Simulation summary

Formula  Space group  Case  Method  Remark  Result  experiment
PtNi  R-3m  +0.5% biaxial strain in the (11-20) plane  LDA+SOC  -  electronic density of states near the Fermi level (within about 0.2 eV) 1.649 states/eV per atom; highest spin magnetic moment among all atomic sites 0.694 μB; maximum magnitude of the site-projected orbital moment 0.066 μB  unstrained Ni0.5Pt0.5 (alloy, Fm-3m): ordered moment = 0.28 μB (for Ni, magnetic diffuse neutron scattering)
VAlB  Cmcm, no. 63  -  DFT (PBEsol)  -  electronic density of states near the Fermi level (within about 0.2 eV) 0.619 states/eV per atom; polarization-averaged intraband plasma energy 3.930 eV; (ρλ)_avg over directions 12.34 10⁻¹⁶ Ω m²  -
YScC  P2/m, no. 10  -  hybrid DFT (HSE06)  -  frequency of the lowest Γ-point optical mode (negative values denote imaginary frequencies) 119.5 cm^-1  -
MnCo2Pt  P4/mmm  -  r2SCAN+SOC  -  electronic density of states near the Fermi level (within about 0.2 eV) 0.587 states/eV per atom; highest spin magnetic moment among all atomic sites 3.795 μB; maximum magnitude of the site-projected orbital moment 0.071 μB  -
CuTaN2  R-3m  -  rSCAN  -  CBM effective mass 0.34 m_0  -
TaMo$_7$  P4/mmm, no. 123  -  hybrid DFT (HSE06)  -  C$_{33}$ 517.0 GPa; C$_{44}$ 112.9 GPa; isotropic Poisson ratio (VRH) 0.293; isotropic aggregate V$_P$ 6.370 km s⁻¹; polycrystalline shear wave velocity 3.445 km s⁻¹; θ$_D$ from elastic constants 457.3 K  -
MnRh  Pm$\bar{3}$m, no. 221  +0.8% biaxial strain in the (110) plane  CHGNet 0.3.0 (machine-learned potential)  -  frequency of the lowest Γ-point optical mode (negative values denote imaginary frequencies) 67.67 cm^-1  -
PtCu  Pm$\bar{3}$m, no. 221  -  DFT (r2SCAN)  -  electronic density of states near the Fermi level (within about 0.2 eV) 1.207 states/eV per atom; avg. Fermi velocity v$_F$ 3.035 10⁵ m/s  -
barium hexafluorostannate  R$\bar{3}$m, no. 166  -  DFT (r2SCAN)  without LO-TO splitting  highest optical phonon frequency at Γ 585 cm^-1  -
CaCd$_2$Zn$_2$Te$_5$  R3m, no. 160  -0.75% uniaxial strain along [0001]  DFT (PBEsol)  -  energy relative to the unstrained structure 0.336 meV per atom; uniaxial stress σ (positive in tension) -0.432 GPa  -
Y$_4$Zr$_3$TaAs$_4$  C2/m, no. 12  -  PET-OMat-S (machine-learned potential)  -  VRH shear modulus G 50.46 GPa; Young's modulus (Voigt–Reuss–Hill average) 128.3 GPa; ω$_{max}$(Γ) of the simulation cell 246.3 cm^-1; E$_{mix}$ (ref. YZrAs and YTaAs, both I4/mmm) 12.85 meV per atom; isotropic Poisson ratio (VRH) 0.271; isotropic aggregate V$_P$ 4.779 km s⁻¹  -
HfTa2N  P4/nmm  -  r2SCAN+D3(BJ)  -  electronic density of states near the Fermi level (within about 0.2 eV) 0.611 states/eV per atom  -
rock-salt ZrC  Fm-3m  +2% uniaxial strain along [111], other dimensions held  HSEsol  -  theoretical electronic band gap 0.00 eV  -
TiZn$_2$Si  P4/mmm, no. 123  -  hybrid DFT (HSE06)  -  theoretical electronic band gap 0.00 eV  -
Ti3C2N  I4/mmm  -  hybrid DFT (HSE06)  -  V/N 9.7 A^3/atom  -
VSTe  P3m1  -  r2SCAN+D3(BJ)  -  C$_{13}$ 10.59 GPa; C$_{33}$ 34.97 GPa; C$_{44}$ 7.95 GPa; highest spin magnetic moment among all atomic sites 1.491 μB; isotropic Poisson ratio (VRH) 0.368  -